Simulation summary

formula  symmetry  theory  remark  result  measured
vanadium disulfide (VS2)  No. 146  r2SCAN+rVV10  the magnetic order is undecided  maximum on-site magnetic moment 0.91 Bohr magnetons; magnetization 0.01 T; abs(P(E_F)) 34 %; ferromagnetic stabilization energy relative to the lowest competing magnetic order -1 meV per magnetic atom  -
4H-gallium nitride  No. 186  hybrid DFT (HSE06)  -  calculated minimum direct band gap 3.10 eV; calculated energy gap including spin-orbit interaction 3.09 eV  GaN (wurtzite, P63mc): band gap 3.4 eV (optical), band gap 3.5 eV
HgSn2Ge12As2  P-3m1  r2SCAN+rVV10  -  mean specific surface energy of the Wulff polyhedron 0.53 J/m2; percentage of total facet area from the dominant form in the equilibrium morphology 63 %; Wulff shape flatness 3.16; elongation of the crystal's equilibrium form 1; formation energy of a 5 nm nanoparticle 0.144 eV atom⁻¹  -
Mo4SiTe8  No. 216  r2SCAN+rVV10  -  cell volume per atom 24.7 Å³/atom  -